Computed values

Crystal & Symmetry & Case & measured & Method & Remark & net spin moment [μ_B/atom] \\
\hline
Tl3CeF6 & Fm-3m & at 2 GPa & - & WC & - & 0.07 \\
L21 Co$_2$MnGa & - & - & saturation moment per atom 1 μB (L21 full Heusler, single crystal, SQUID magnetometry) & r2SCAN & - & 1.09 \\
rhombohedral Cr$_2$AlGaO$_6$ & R3 & - & - & PW91 & not the ground state & 0.60 \\
Ni3Ta & I4/mmm & on the lattice of Ni3Fe & - & PW91 & - & 0.00 \\